Crystal & Symmetry & Case & Functional & B0 [GPa] & experiment \\
\hline
Ga2Si4O11 & #2 & - & r2SCAN+rVV10 & 68 & - \\
CaYRh4Ge4 & #123 & - & r2SCAN & 128 & - \\
Ti2CoB2 & #127 & - & r2SCAN & 213 & - \\
LiZrCu2P2 & #164 & nonmagnetic calculation & r2SCAN & 74 & - \\
Y3AgRh2Te4 & #122 & - & r2SCAN+rVV10 & 85 & - \\
LuAsO4 & #88 & - & r2SCAN & 170 & - \\
BeB6 & #225 & - & PBE & 212 & - \\
NaTaF6 & #225 & - & PBE & 21 & bulk modulus 14.47 GPa (high-pressure powder diffraction) \\
RbNa2BO3 & #59 & - & r2SCAN & 54 & - \\
Mo2FeB2 & #71 & - & r2SCAN & 286 & - \\
LiPaN2 & #225 & - & r2SCAN & 222 & - \\
Pr5C2Cl9 & #2 & - & r2SCAN+rVV10 & 45 & - \\